First-principles data

Compound, Space group, Case, Functional, Remark, Cell volume per atom [Å³/atom], measured
Cd2SeTe, P-4m2, -, r2SCAN+D3(BJ)-ATM, -, 32, -
hafnium zirconium vanadium nitride (HfZr2VN4), "I4/mmm, tetragonal", -, PET-OMat-S (machine-learned potential), not the ground state, 11, -
Ga3P2As, "Imm2, orthorhombic", -, DFT (PBEsol), -, 21, -
PdAl2 intermetallic, "Fm-3m, cubic", -, DFT (PBEsol), -, 17, -
ordered Cd0.25Zn0.75S, "Amm2, orthorhombic", -, SevenNet-0 (machine-learned potential), -, 22, -
calcium thorium sulfide (Ca2ThS4), "Cmmm, orthorhombic", -3% uniaxial strain along [001], MS-PBEl, -, 28, -
beryllium lead zinc sulfide (BePbZn2S4), "I-42m, tetragonal", -, hybrid DFT (HSE06), -, 21, -
lanthanum cadmium nickel oxide (La4CdNiO4), "Cmmm, orthorhombic", -, DFT (r2SCAN), -, 22, -
CaLaRhCo intermetallic, "Amm2, orthorhombic", -, DFT (r2SCAN), doubtful: it relaxed to a cell whose proportions differ from the given one's by over 8%, 24, -
BaSr3ZnCd, Amm2, -, DFT (PBEsol), -, 38, -
Hf3Se2S3Te, "P1, triclinic", -, rev-vdW-DF2, -, 25, -
chalcopyrite copper indium sulfide, "I-42d, tetragonal", at 4.5 GPa, DFT (PBEsol), -, 20, CuInS2 (I-42d) at ambient pressure: volume = 21.22 Å³/atom (diffraction)
cobalt nickel tungsten antimonide (CoNiW2Sb4), "P-3m1, trigonal", -, DFT (PBEsol), -, 18, -
SnGe4Si, "Imm2, orthorhombic", at 4.5 GPa, MACE-MPA-0 (machine-learned potential), -, 23, -
hafnium zirconium titanium nitride (HfZrTiN3), "P3m1, trigonal", -, DFT (r2SCAN), -, 11, -
Bi2Sc6SbS3, "C2/m, monoclinic", -0.8% uniaxial strain along [010], HISS, -, 21, -